- Heusler Co2FeGe (Fm-3m): vdW-DF3-opt2 lattice constant a 5.689 Å [experiment: a = 5.751 Å (polycrystal, XRD)]
- tetragonal Be4B (P4/nmm): vdW-DF2 lattice constant a 3.346 Å, lattice constant c 6.971 Å [experiment: a = 3.365, c = 7.05 Å (tetragonal)]
- rock-salt CsF: PBE0 computed least direct gap 8.30 eV
- monoclinic CrF2 (P2_1/c): r2SCAN0 volume 13 Å³/atom [experiment: volume 12.96 Å³/atom (diffraction)]
- monoclinic NaCeP2Se6 (P2_1/c): r2SCANh magnetic moment 0.1 μB/atom
- hexagonal CrH (P6_3/mmc): optB88-vdW elastic constant C33 456 GPa, elastic constant C44 180 GPa, elastic constant C66 127 GPa
- rock-salt KCl: r2SCAN+rVV10, Reuss's bound at 300 K bulk modulus 18 GPa [experiment: bulk modulus 17.4 GPa (NaCl structure, 298 K, adiabatic)]
- monoclinic Pb2NbO2(SeO3)2Cl (P2_1): RPBE (remark: it relaxed far from the starting structure) formation energy -1.3 eV/atom